{"formula": "Hf2ZrGe3N8", "sg": "P1", "xc": "PBEsol", "calculated smallest direct gap [eV]": 2.300}
{"formula": "NaLiCr2F8", "sg": "Immm", "case": "+2.4% biaxial strain in the (100) plane, other dimensions held", "xc": "PBEsol", "net magnetic moment [μB/atom]": 0.50}
{"formula": "KBe2BO3F2", "sg": "R32", "case": "-0.8% uniaxial strain along [11-20]", "xc": "mBJ", "hole mass (harmonic mean over directions) [m_e]": 3.661}
{"formula": "CuAgCl2", "sg": "P4/mmm", "case": "on the lattice of NaAgCl2", "xc": "PBEsol", "calculated band gap [eV]": 0.00}
{"formula": "HfZrTi2O8", "sg": "I-4", "xc": "PBEsol", "remark": "doubtful: it includes the strain energy of another functional's geometry", "formation energy [eV/atom]": -3.31}
{"formula": "SnSi7C8", "sg": "R3m", "case": "-1% uniaxial strain along [11-20]", "xc": "PBE", "mean transverse strain [%]": 0.150}
{"formula": "SbNbBi2I2", "sg": "P-6m2", "xc": "LDA", "volume [Å³/atom]": 28.0}
{"formula": "InGaN2", "sg": "P3m1", "case": "at 8 GPa", "xc": "GFN1-xTB (tight binding)", "lowest optical phonon at the zone centre (negative if imaginary) [cm⁻¹]": 73.50}
{"formula": "TiPb2S6", "sg": "P-3m1", "case": "+0.75% biaxial strain in the (0001) plane", "xc": "PBE0", "remark": "doubtful: the step to a band edge, which was taken from another method's bands, may not hold here", "calculated band gap [eV]": 1.26}
{"formula": "Ni3Ag3Al2", "sg": "Pmm2", "case": "+1% biaxial strain in the (001) plane", "xc": "PET-OMat-S (machine-learned potential)", "energy relative to the unstrained cell [meV/atom]": 1.292, "mean in-plane stress, positive in tension [GPa]": 1.453}
{"formula": "Ca2ZrTiO6", "sg": "I4/m", "xc": "r²SCAN", "formation energy [eV/atom]": -3.47}
{"formula": "GaAlAsSb", "sg": "R3m", "xc": "PBE", "remark": "doubtful: it includes the strain energy of another functional's geometry", "formation energy [eV/atom]": -0.25}
{"formula": "SiGe", "sg": "P3m1", "case": "at 2 GPa", "xc": "PBEsol", "volume [Å³/atom]": 20.9}
{"formula": "LuTaO4", "sg": "P-4m2", "case": "at 2.5 GPa", "xc": "PBEsol", "lattice constant a [Å]": 3.517, "lattice constant c [Å]": 5.195, "density [g/cm³]": 10.85, "mean distance to the nearest neighbour [Å]": 2.066, "mean distance from the Lu site to its 8 nearest neighbours [Å]": 2.257, "experiment": "LuTaO4 (phase not stated) at ambient pressure: density = 9.75 g/cm³"}
{"formula": "Sb", "sg": "Im-3m", "xc": "r²SCAN", "volume [Å³/atom]": 26.8, "experiment": "Sb (R-3m): volume = 30.14 Å³/atom (diffraction)"}
{"formula": "D022 vanadium trialuminide", "xc": "r²SCAN", "remark": "doubtful", "density of states within about 0.2 eV of the Fermi level [states/eV per atom]": 0.160}
{"formula": "A15 triniobium aluminide", "sg": "Pm-3n", "case": "+0.5% biaxial strain in the (110) plane", "xc": "r²SCAN", "remark": "doubtful", "energy relative to the unstrained cell [meV/atom]": -1.838}
{"formula": "WMoS2Se2", "sg": "P3m1", "case": "-2.4% biaxial strain in the (0001) plane", "xc": "SevenNet-l3i5+D3(BJ) (machine-learned potential)", "energy relative to the unstrained cell [meV/atom]": 16.09, "mean in-plane stress, positive in tension [GPa]": -5.962}
{"formula": "La2CoSnO6", "sg": "P4/mmm", "case": "at 9 GPa", "xc": "PBEsol", "remark": "doubtful: the k-mesh, or the interpolation on it, may be too coarse", "density of states within about 0.2 eV of the Fermi level [states/eV per atom]": 0.168, "spin polarisation near the Fermi level [%]": -19.10}
{"formula": "α-tungsten trioxide", "sg": "P4/nmm", "case": "at 8 GPa", "xc": "PBEsol", "enthalpy relative to the P4/ncc structure [meV/atom]": 34.27}
{"formula": "Al2SeS", "case": "2D form, +3% biaxial strain in its plane", "xc": "LDA", "remark": "without LO-TO splitting", "highest zone-center phonon frequency [cm-1]": 468}
{"formula": "LiBH8O7", "sg": "P-1", "xc": "PBE+D3(BJ)", "formation energy [eV/atom]": -1.30}
{"formula": "InWO2", "sg": "R-3m", "xc": "PET-OMAD-S (machine-learned potential)", "lowest optical phonon at the zone centre (negative if imaginary) [cm⁻¹]": -42.40}
{"formula": "CoNiSi4", "sg": "R-3m", "xc": "SevenNet-l3i5 (machine-learned potential)", "volume [Å³/atom]": 13.0}
{"formula": "InGaAl2Se6", "sg": "R3", "case": "+2.4% biaxial strain in the (0001) plane", "xc": "LAK", "remark": "doubtful: the cell isn't fully relaxed", "volume [Å³/atom]": 23.5}
{"formula": "CsRbI2", "sg": "P4/mmm", "xc": "rSCAN", "mean electron effective mass [m_e]": 0.33}
{"formula": "AuAg", "sg": "Pm", "case": "+0.75% shear strain between [010] and [001]", "xc": "CHGNet 0.3.0 (machine-learned potential)", "energy relative to the unstrained cell [meV/atom]": 0.050, "shear stress [GPa]": 0.112}
{"formula": "PbZn4S5", "sg": "I4/mmm", "xc": "PBEsol", "remark": "doubtful", "density of states within about 0.2 eV of the Fermi level [states/eV per atom]": 0.119}
{"formula": "Sb2Te3", "sg": "C2/c", "xc": "r2SCAN+D3(BJ)", "volume [Å³/atom]": 31.3, "experiment": "Sb2Te3 (R-3m): volume = 31.24 Å³/atom (diffraction)"}
{"formula": "TaNbN2", "sg": "P-3m1", "xc": "LDA", "density of states within about 0.2 eV of the Fermi level [states/eV per atom]": 0.495}
{"formula": "Ge2Si5", "sg": "R3m", "xc": "PBEsol", "formation energy [eV/atom]": 0.01}
{"formula": "KCuVN2", "sg": "P-4m2", "case": "-1% biaxial strain in the (001) plane", "xc": "PBEsol", "remark": "doubtful", "spin polarisation near the Fermi level [%]": 15.16, "largest spin moment on one atom [μB]": 0.675}